A (110)-oriented surface of zincblende copper(I) chloride (9.6 Å film) was studied in HSEsol (remark: doubtful: the cells may differ in a second way, such as a distortion that only some of them made, so their differences needn't come from the stated change), where its computed E_g^dir equals 2.659 eV. Experimentally, bulk CuCl (F-43m) has a band gap of 3.35 eV.

A (110) surface slab of scandium nitride (about 10 Å thick, with Zr for the outermost Sc) was studied in revPBE, where its work function Φ equals 2.21 eV.

Within PBE, Cl substituting for S (Cl_S) in cubic ordered MgSe0.75S0.25 in Pm-3m (1 in 4) is found to have an a-axis lattice constant of 5.471 angstrom, an average distance from the dopant site to its 6 nearest neighbors of 2.907 angstrom and a relative change in volume per atom of 1.808 %.

Within LDA, HfTiSi2 in P21/m is found to have a DOS within ~0.2 eV of E_F of 0.269 states/eV per atom.

Within PBEsol, a (110)-oriented surface of germanium (16.1 Å film, hydrogen-capped) is found to have an electron affinity (EA) of 3.82 eV.

monoclinic Bi8O8Te3Se in C2/m was studied in PBEsol, where its average distance between Se and its 20 nearest neighbours equals 3.610 angstrom and its average distance between Te and its 20 nearest neighbours equals 3.617 angstrom.

A (110)-oriented surface of magnesium oxide (12.0 Å film) was studied in PBEsol, where its electron affinity (EA) equals 2.60 eV. In the lab, MgO (Fm-3m) shows an electron affinity of 0.85 eV.

cubic ReSTe in F-43m was studied in PET-OMat-S (machine-learned potential), where its atomic volume equals 21.8 Å3/atom. Measurements on it find a volume of 21.11 Å³/atom (296 K, diffraction).

monoclinic WTiO4 in Cm was studied in PBEsol (remark: doubtful: the cell isn't fully relaxed), where its atomic volume equals 12.0 Å3/atom.

Within vdW-DF2, neutral Ga on the As site (Ga_As) (next to 4 Ga) in trigonal Ga2AlPAs2 in P3m1 (24-atom cell, from the pure elements) (remark: doubtful: it includes the strain energy of another functional's geometry) is found to have an energy of formation of 1.39 eV.

Within r2SCAN, a free-standing 2D crystal of monoclinic VSnS4 in P2/m (3 layers) is found to have a DOS within ~0.2 eV of E_F of 0.311 states/eV per atom, a spin polarization near the Fermi level of 82.05 % and a maximum local spin moment of 1.060 Bohr magnetons.

hexagonal Ti3Pb in P6_3/mmc was studied in LDA, where its DOS within ~0.2 eV of E_F equals 1.214 states/eV per atom.